DFT results

Task: estimate the GGA-PBEsol result for TaNb<sub>5</sub>N<sub>6</sub> [No. 189].
Answer: formation energy from the elements -1.31 eV atom⁻¹

Q: What does PET-OMat-S (machine-learned potential) give for Mg<sub>3</sub>TaNb<sub>2</sub>N<sub>6</sub> [No. 12]?
A: The formation energy from the elements is -1.08 eV atom⁻¹.

Q: What does HSE06 hybrid DFT give for KLi<sub>2</sub>Bi [No. 59]?
A: The formation energy from the elements is -0.58 eV atom⁻¹.

Task: estimate the PET-OMAD-S (machine-learned potential) result for GaAlP2 [C2/m].
Answer: formation energy from the elements -0.30 eV atom⁻¹

Q: What does r2SCAN meta-GGA give for Ba<sub>2</sub>InBiO<sub>6</sub> [No. 148]?
A: The formation energy from the elements is -2.14 eV atom⁻¹.

Task: estimate the mBEEF result for K<sub>2</sub>MoOBr<sub>5</sub> [No. 107].
Answer: formation energy from the elements -1.53 eV atom⁻¹

Task: estimate the GGA-PBEsol result for HfSiC<sub>2</sub> [No. 26].
Answer: formation energy from the elements -0.16 eV atom⁻¹

Task: estimate the DFT-LDA result for MgIr<sub>2</sub>In [No. 225].
Answer: formation energy from the elements -0.27 eV atom⁻¹

Task: estimate the GGA-PBEsol result for ScMoSnN [No. 164].
Answer: formation energy from the elements -0.80 eV atom⁻¹

Q: What does PET-OMat-S (machine-learned potential) give for VRh<sub>2</sub>Ir [No. 40]?
A: The formation energy from the elements is -0.44 eV atom⁻¹.

Task: estimate the PET-MAD-S 1.6 (machine-learned potential) result for MgHfRuCu [No. 216].
Answer: formation energy from the elements -0.29 eV atom⁻¹

Q: What does optB88-vdW give for ordered Sn<sub>0.6</sub>Si<sub>0.4</sub> [No. 141]?
A: The formation energy from the elements is 0.18 eV atom⁻¹.

Q: What does HSE06 hybrid DFT give for InGaBP<sub>3</sub> [No. 44] (remark: doubtful: it includes the strain energy of another functional's geometry)?
A: The formation energy from the elements is -0.14 eV atom⁻¹.

Task: estimate the LAK result for Ca2HfZrSb4 [P2/m] (remark: doubtful: it includes the strain energy of another functional's geometry).
Answer: formation energy from the elements -0.76 eV atom⁻¹

Task: estimate the r2SCAN meta-GGA result for Mn<sub>3</sub>BiI<sub>3</sub> [No. 6] (remark: not the ground state; doubtful: it relaxed to a cell whose proportions differ from the given one's by over 8%).
Answer: formation energy from the elements -0.48 eV atom⁻¹

Q: What does optB86b-vdW give for IrSn<sub>2</sub> [No. 136]?
A: The formation energy from the elements is -0.18 eV atom⁻¹.

Task: estimate the r2SCAN meta-GGA result for BaCuIn [No. 187].
Answer: formation energy from the elements -0.24 eV atom⁻¹

Task: estimate the BLYP result for Mg<sub>2</sub>Ge<sub>3</sub>S<sub>3</sub>Se<sub>2</sub> [No. 166].
Answer: formation energy from the elements -0.75 eV atom⁻¹

Task: estimate the r2SCAN meta-GGA result for ordered CuGaS<sub>1.5</sub>Se<sub>0.5</sub> [No. 160] (remark: doubtful: it includes the strain energy of another functional's geometry).
Answer: formation energy from the elements -0.37 eV atom⁻¹

Measurements on Ti2N (P42/mnm) find a formation enthalpy of -397.4 kJ/mol (handbook value quoted as experimental).
Q: What does WC give for δ′-dititanium nitride [No. 141] (remark: doubtful: it includes the strain energy of another functional's geometry)?
A: The formation energy from the elements is -1.60 eV atom⁻¹.

Task: estimate the GGA-PBEsol result for Pt<sub>7</sub>Au [No. 225].
Answer: formation energy from the elements 0.03 eV atom⁻¹

Q: What does PET-OMat-S (machine-learned potential) give for ordered Ba<sub>2</sub>Si<sub>0.5</sub>Ge<sub>0.5</sub>Te<sub>4</sub> [No. 6]?
A: The formation energy from the elements is -1.05 eV atom⁻¹.

Task: estimate the r²SCAN+rVV10 result for FeC<sub>2</sub>N<sub>2</sub>Se<sub>2</sub> [No. 12] (remark: not the ground state).
Answer: formation energy from the elements 0.21 eV atom⁻¹

Task: estimate the PBEsol+D3(BJ) result for In<sub>4</sub>AlGaAs<sub>4</sub>Sb<sub>2</sub> [No. 1] (remark: doubtful: it includes the strain energy of another functional's geometry).
Answer: formation energy from the elements -0.11 eV atom⁻¹